Calculated properties

[DFT-PBEsol] rhombohedral InVO3 (R3c, No. 161): magnetic moment = 0.4 μB/atom
[DFT (LDA)] orthorhombic NbMoC2 (Pmm2, No. 25), +0.5% biaxial strain in the (001) plane: volume = 11 Å³/atom
[DFT-PBEsol] orthorhombic Sc2In2AlN5 (Imm2, No. 44): electron effective mass = 0.37 m_e
[DFT-HSE06] alpha-B: calculated smallest direct gap = 2.502 eV [experiment: B (amorphous): smallest direct gap 2.08 eV (298 K, onset of direct absorption, tentative assignment, 0.37 um film, optical absorption)]
[WC] Bi2Te2Se, freestanding sheet (remark: doubtful): ionization potential = 6.2 eV
[GFN1-xTB (tight binding)] SnSi3 (Fmm2), -1.5% biaxial strain in the (010) plane (remark: without LO-TO splitting): highest zone-center phonon = 488 cm-1
[DFT-PBEsol] tetragonal Ba2YNbO6 (P4/mmm, No. 123) (remark: doubtful: it includes the strain energy of another functional's geometry): formation energy = -3.1 eV/atom
[PET-OMat-S (machine-learned potential)] tetragonal ordered Hf0.4Ti0.6N (I4/mmm, No. 139): formation energy = -1.8 eV/atom
[EAM (force field)] rhombohedral Pt4Pd (R-3m, No. 166), +1.6% biaxial strain in the (0001) plane: energy relative to the unstrained cell = 7.745 meV/atom, mean in-plane stress, positive in tension = 4.949 GPa
[DFT (LDA)] rock-salt VC (Fm-3m): density of states within about 0.2 eV of the Fermi level = 0.547 states/eV per atom, mean Fermi velocity = 4.773 10⁵ m/s
[DFT-PBE] hexagonal SrHgBi (P63/mmc, No. 194): density of states within about 0.2 eV of the Fermi level = 0.473 states/eV per atom
[DFT-PBE] monoclinic Hf2W5N7 (C2/m, No. 12): density of states within about 0.4 eV of the Fermi level = 0.374 states/eV per atom
[DFT-PBEsol] EuAl2Si2 (P-3m1): magnetic moment = 1.4 μB/atom [experiment: saturation moment per atom 1.4 μB (single crystal, in a saturating field, 2 K, SQUID magnetisation)]
[Tersoff (force field)] 4H-Ge, +2% biaxial strain in the (0001) plane, other dimensions held: lowest optical phonon at the zone centre (negative if imaginary) = 72.93 cm⁻¹
[DFT (LDA)] orthorhombic MgZnCu (Imma, No. 74): longest distance from Mg to its first shell of neighbours = 3.047 Å
[PET-OMAD-S (machine-learned potential)] hexagonal NbMoN2 (P63/mmc, No. 194): volume = 10 Å³/atom